Relaxed structures from a DFT study of BAs (F-43m) with Mg on 3.12% of the B sites (1.1×10²¹ cm⁻³); periodic array of neutral dopants, at the undoped r2SCAN lattice

They can include metastable forms, forms that only their symmetry keeps from distorting, and reference structures, such as a clean host or a free molecule. Many lattices were held, and may come from another functional.

A doped cell (32 As, 31 B and 1 Mg atoms), relaxed in r2SCAN on the undoped crystal's lattice:
64
Lattice="9.5689 0 0 0 9.5689 0 0 0 9.5689" pbc="T T T"
B 2.437 2.433 0.009
B 7.135 7.132 0.01
As 5.982 1.192 1.193
As 3.615 3.611 1.191
As 8.376 3.586 1.193
As 1.196 5.979 1.193
As 5.957 5.953 1.191
As 3.589 8.373 1.193
As 1.354 1.351 1.351
As 8.217 8.214 1.351
B 2.436 0.009 2.433
B 0.012 2.433 2.433
B 4.788 2.389 2.39
B 2.392 4.784 2.39
B 7.18 4.781 2.389
B 9.559 7.132 2.434
B 4.784 7.176 2.39
B 7.135 9.556 2.434
As 3.615 1.19 3.612
As 8.376 1.192 3.586
As 1.193 3.611 3.612
As 5.984 3.584 3.585
As 3.587 5.981 3.585
As 8.378 5.953 3.612
As 1.195 8.373 3.587
As 5.957 8.375 3.612
B 2.392 2.389 4.785
B 7.179 2.389 4.781
B 0.001 4.782 4.783
B 4.786 4.782 4.783
B 2.392 7.176 4.782
B 7.179 7.176 4.785
B 0.001 9.567 4.783
B 4.786 9.567 4.783
As 1.196 1.192 5.98
As 5.957 1.19 5.954
As 3.588 3.584 5.981
As 8.378 3.611 5.954
As 1.193 5.953 5.954
As 5.984 5.981 5.981
As 3.615 8.375 5.954
As 8.376 8.373 5.98
B 7.135 0.009 7.133
B 9.559 2.433 7.133
B 0.012 7.132 7.133
B 2.436 9.556 7.133
B 4.784 2.389 7.177
B 2.392 4.781 7.177
B 7.179 4.784 7.177
B 4.787 7.176 7.177
As 8.218 1.351 8.214
As 1.354 8.214 8.215
As 3.589 1.192 8.373
As 1.196 3.586 8.373
As 5.957 3.611 8.375
As 3.615 5.953 8.376
As 8.376 5.979 8.373
As 5.982 8.373 8.374
B 7.136 2.433 9.556
B 0.002 4.783 9.567
B 4.786 4.782 9.567
B 2.436 7.132 9.557
Mg 0.001 9.567 9.568
B 4.785 9.567 9.568
